First-principles data

Task: estimate the DFT-PBEsol result for OsS2 in Pnnm.
Answer: V/N 15 A^3/atom
Measurements on OsS2 (Pa-3) find a volume of 14.79 Å³/atom (diffraction).

Q: What does DFT-r2SCAN give for monoclinic Co3Hf2Ni4 in C2/m?
A: The V/N is 13 A^3/atom.

Task: estimate the Stillinger-Weber (force field) result for rhombohedral Cd3Hg2SSe4 in R3m (uniaxial strain ε = +1% along [0001]).
Answer: V/N 27 A^3/atom

Q: What does SevenNet-0 (machine-learned potential) give for Rb2PdPtO4 in Amm2 (+2.4% biaxial strain in the (100) plane)?
A: The V/N is 24 A^3/atom.

Q: What does DFT-r2SCAN give for orthorhombic Al2O5Ti in Pnnm (+3% (010) biaxial strain)?
A: The V/N is 12 A^3/atom.

Q: What does DFT-PBEsol give for monoclinic Ca2CdI2O2 in C2/m?
A: The V/N is 23 A^3/atom.

Task: estimate the DFT (LDA) result for Bi2Ir2O7 in Fd-3m.
Answer: V/N 12 A^3/atom

Q: What does DFT-PBEsol give for cubic CoFeTiV in F-43m (+0.8% (001) biaxial strain)?
A: The V/N is 12 A^3/atom.

Q: What does PET-MAD-S 1.6 (machine-learned potential) give for Y3Sc3RhPbSi in P-6 (-2.4% biaxial strain in the (0001) plane)?
A: The V/N is 23 A^3/atom.

Task: estimate the HISS result for chalcopyrite-type Sb2SnZn.
Answer: V/N 31 A^3/atom

Task: estimate the DFT (LDA) result for orthorhombic FI3 in Cmc21.
Answer: V/N 32 A^3/atom

Q: What does DFT (LDA) give for tetragonal AuTa in P4/mmm?
A: The V/N is 17 A^3/atom.

Q: What does DFT-r2SCAN give for Lu4AsTe3 in Cmmm (at 1 GPa)?
A: The V/N is 26 A^3/atom.

Task: estimate the MACE-MPA-0 (machine-learned potential) result for trigonal Cu4Pt3Ta3 in P3m1.
Answer: V/N 15 A^3/atom

Task: estimate the DFT (LDA) result for Hg6STe5 in P3m1.
Answer: V/N 32 A^3/atom

Task: estimate the DFT-PBEsol result for GdPtAl4Ge2 in R-3m.
Answer: V/N 19 A^3/atom

Task: estimate the DFT-r2SCAN result for Hf3B2N in P-3m1 (+1.2% uniaxial strain along [0001]).
Answer: V/N 13 A^3/atom

Q: What does MACE-MPA-0 (machine-learned potential) give for tetragonal Fe2Nb4NiPtSn4 in I-4?
A: The V/N is 18 A^3/atom.

Q: What does PET-MAD-S 1.6 (machine-learned potential) give for hexagonal CsTe4TlY2 in P-6m2?
A: The V/N is 37 A^3/atom.

Q: What does PET-OMat-S (machine-learned potential) give for orthorhombic Al2As3In2P in Cmmm (at 2 GPa)?
A: The V/N is 20 A^3/atom.

Q: What does MACE-MPA-0 (machine-learned potential) give for spinel Ni3S4 (at 8 GPa)?
A: The V/N is 14 A^3/atom.
Measurements on Ni3S4 (Fd-3m) at ambient pressure find a volume of 16.05 Å³/atom (diffraction).

Task: estimate the DFT-r2SCAN result for tetragonal BiIMg2 in P4/mmm.
Answer: V/N 29 A^3/atom

Q: What does SevenNet-l3i5 (machine-learned potential) give for Ca2ZnSb2 in C2/m?
A: The V/N is 28 A^3/atom.

Task: estimate the TM result for Cu2HfP2 in P-3m1 (-1.5% biaxial strain in the (0001) plane).
Answer: V/N 15 A^3/atom

Q: What does DFT-r2SCAN give for monoclinic AgCoLa2 in P2/m?
A: The V/N is 24 A^3/atom.

Q: What does DFT (LDA) give for tetragonal BiNaZn in P4/nmm?
A: The V/N is 24 A^3/atom.

Task: estimate the DFT-HSE06 result for Ba2AgLiTe2F2 in P-4m2.
Answer: V/N 25 A^3/atom

Task: estimate the SevenNet-0+D3(BJ) (machine-learned potential) result for hexagonal CsFGeO3Pb in P-6m2.
Answer: V/N 21 A^3/atom

Q: What does DFT-r2SCAN give for A15 Mo3Si in Pm-3n (+1.5% biaxial strain in the (001) plane)?
A: The V/N is 15 A^3/atom.
Measurements on unstrained Mo3Si (Pm-3n) find a volume of 14.64 Å³/atom (diffraction).

Task: estimate the mBEEF result for tetragonal Al6MoNb in P4/mmm (uniaxial strain ε = -3% along [001]).
Answer: V/N 15 A^3/atom

Task: estimate the AM05 result for FeAg2ZnO4 in P2/m (spins parallel).
Answer: V/N 12 A^3/atom

Task: estimate the PET-MAD-S 1.6 (machine-learned potential) result for orthorhombic Br4Fr3K in Cmmm (uniaxial strain ε = -3% along [010]) (remark: doubtful: it relaxed to a cell whose proportions differ from the given one's by over 8%).
Answer: V/N 47 A^3/atom